Within PBEsol, Li3Au (space group Fm-3m) is found to have a lowest optical phonon at the zone centre (negative if imaginary) of 175.1 cm⁻¹.
Within GFN1-xTB (tight binding), wurtzite InN (space group P6_3mc) is found to have a volume of 17.4 Å³ per atom. Experiment gives it a volume of 15.39 Å³/atom (diffraction).
WMo3Se8 (space group Pmm2) (ε_biax = -0.75% in the (010) plane) was studied in GFN1-xTB (tight binding) (remark: doubtful: it relaxed to a cell whose proportions differ from the given one's by over 8%), where its mean electron mass equals 0.83 electron masses.
Ta2NbN3 (space group Imm2) (ε_[001] = +1.2%, uniaxial) was studied in PBEsol, where its volume equals 10.7 Å³ per atom.
ScInN2 (space group C2/m) (ε_biax = -2.25% in the (001) plane) was studied in r2SCAN, where its mean electron mass equals 0.45 electron masses.
Within PET-OMat-S (machine-learned potential), Cr2HfTiN4 (space group P2/m) is found to have a shear modulus (Hill average) of 149.4 GPa, a Young's modulus (Hill average) of 373.7 GPa, a Poisson's ratio (Hill average) of 0.251, a longitudinal speed of sound in a polycrystal of 7.377 km/s, a transverse speed of sound in a polycrystal of 4.254 km/s and an elastic Debye temperature of 659.0 K.
Within PET-MAD-S 1.6 (machine-learned potential), ZrSnSi8C10 (space group R3m) (remark: without LO-TO splitting) is found to have a top optical phonon of 916 cm⁻¹.
MgZnO2 (space group R-3m) (ε_[0001] = -0.75%, uniaxial) was studied in PBE+U+D3(BJ)-ATM (remark: without LO-TO splitting), where its top optical phonon equals 541 cm⁻¹.
chalcopyrite LiGaTe2 (space group I-42d) was studied in PBEsol, where its hole mass (harmonic mean over directions) equals 0.321 m_e.
Li5PO (space group F-43m) was studied in r2SCAN, where its hole mass (harmonic mean over directions) equals 0.443 m_e.
Within PBEsol, RuCo3Si4 (space group R3) (ε_[1-100] = -4.5%, uniaxial) is found to have a lattice constant c of 7.908 Å, a density of 7.343 g/cm³, a mean distance to the nearest neighbour of 2.287 Å, a shortest distance from Ru to its first shell of neighbours of 2.316 Å, a longest distance from Ru to its first shell of neighbours of 2.835 Å and a mean transverse strain of 1.395 %.
ZrMo3Fe3Ge6 (space group Cmm2) was studied in PET-OMat-S (machine-learned potential) (remark: not the ground state), where its bulk modulus equals 158 GPa.
WMoCu3Al3 (space group Pmm2) (+1.6% uniaxial strain along [100], other dimensions held) was studied in PBE, where its mean distance to the nearest neighbour equals 2.638 Å, its shortest distance from Al to its first shell of neighbours equals 2.638 Å and its longest distance from Al to its first shell of neighbours equals 2.867 Å.
Within PET-OMat-S (machine-learned potential), Mn2SiO4 (space group Fd-3m) (remark: not the ground state) is found to have a longitudinal speed of sound in a polycrystal of 7.707 km/s, a transverse speed of sound in a polycrystal of 4.152 km/s and an elastic Debye temperature of 623.2 K. Measurements on Mn2SiO4 (Pnma) find a longitudinal speed of sound of 6.99 km/s (300 K, isotropic average, from elastic constants) and a Debye temperature of 535 K (300 K, from elastic constants). Measurements on Mn2SiO4 (olivine, Pnma) find a transverse speed of sound of 3.636 km/s (single crystal, 298 K, Hill average of single-crystal constants, resonance).
Within PBE, cubic NaTaO3 (under 8 GPa pressure) (remark: doubtful) is found to have a hole mass (harmonic mean over directions) of 1.511 m_e.
L11 CuPt was studied in PBEsol, where its volume equals 13.3 Å³ per atom.